PbSb2O6(11-20) (P-31m, #162) (8.1 Å film) was studied in HSE06@PBE, where its computed smallest valence-to-conduction band gap at the same k-point equals 3.499 eV. Within MACE-MPA-0 (machine-learned potential), AlNi (C2/m, #12) is found to have a volume per atom of 12.2 Å³ per atom. As measured, AlNi (Pm-3m) has a volume of 11.96 Å³/atom (diffraction).